According to HSEsol, AsIn (remark: without LO-TO splitting) has a highest phonon wavenumber at q = 0 (without LO–TO splitting) of 219 cm⁻¹. As measured, it has a highest zone-centre phonon of 217.4 cm⁻¹ (zincblende, 300 K, polarized micro-Raman).